Simulation summary

- InGe2Bi [I-42d]: r2SCAN+rVV10 magnetic moment 0.00 μB per atom
- La2PtO4 [I4/mmm], NSP calculation: DFT (r2SCAN) density ρ 8.50 g/cc, cohesive energy (E_coh) 6.33 eV atom⁻¹, D(EF) 0.213 per eV per atom
- Sr2GeSe4 [Ama2]: r2SCAN+rVV10 V/N 28.7 A^3/atom [observed: volume 28.70 Å³/atom (diffraction)]
- HoClF2 [P42/mnm]: G₀W₀@r2SCAN (remark: 4f levels left out) theoretical G₀W₀ gap 9.25 eV
- magnesium acetylide (MgC2) [P42/mnm]: r2SCAN+rVV10 theoretical VBM–CBM gap 2.83 eV
- Ba3Ir4In4 [I-43m]: DFT (r2SCAN) V/N 25.9 A^3/atom
- Zr4N5 [C2/m], (201) slab: DFT (r2SCAN) E_surf 1.29 J/m2
- YZn8Ti7F48 [R-3]: r2SCAN0 density ρ 3.65 g/cc, decomposition energy (negative if stable) 49 meV per atom
- holmium(III) telluride (Ho2Te3) [Fddd], (010) slab: r2SCAN+rVV10 (remark: 4f levels left out) ionization energy 5.25 eV
- LaScSi3 [Cmcm]: r2SCAN+rVV10 density ρ 4.43 g/cc, decomposition energy (negative if stable) 52 meV per atom, cohesive energy (E_coh) 5.32 eV atom⁻¹, D(EF) 0.40 per eV per atom
- Ni2SnTe2 [P63/mmc]: r2SCAN+rVV10 magnetic moment 0.00 μB per atom
- defect chalcopyrite cadmium gallium telluride: r2SCAN+rVV10 theoretical VBM–CBM gap 1.60 eV